Calculated properties

[r2SCAN] Ge3TeSSe4 in P3m1: reflectance at 589 nm = 30.33 %, index of refraction n for 589 nm light = 2.979, extinction coefficient κ (λ = 589 nm) = 1.128, index of refraction n for 193 nm light = 1.690, extinction coefficient κ (λ = 193 nm) = 2.853
[r2SCAN] Cu2HgSiSeS2Te in Cm, uniaxial strain ∥ [001]: +3%: theoretical energy gap = 0.51 eV
[SevenNet-l3i5 (machine-learned potential)] LiBiOSe in P4/nmm: elastic stiffness coefficient c44 = 17.04 GPa, ν (Hill average) = 0.345, vL (polycrystal) = 3.800 km/s, aggregate shear-wave velocity VS = 1.848 km/s, Debye temperature from elastic constants = 235.5 K
[rVV10] C24H12Cl4N4O2S8 in P-1, at 2 GPa: volume per atom = 11.6 Å3/atom; vs measured: C24H12Cl4N4O2S8 (P-1) at ambient pressure: volume 13.26 Å³/atom (293 K, diffraction)
[HSE06] Sc3Ag2In in P4/mmm, on the lattice of Sc3Zn2In: D(E) averaged from about 0.2 eV below to about 0.2 eV above EF = 0.464 states/eV per atom
[r2SCAN] PbMgS2 in I-42d: electron band mass = 0.51 m₀
[r2SCAN] InB5PSb5 in P3m1: volume per atom = 19.8 Å3/atom
[r2SCAN] NbNi2Si2 in I4/mmm: volume per atom = 12.8 Å3/atom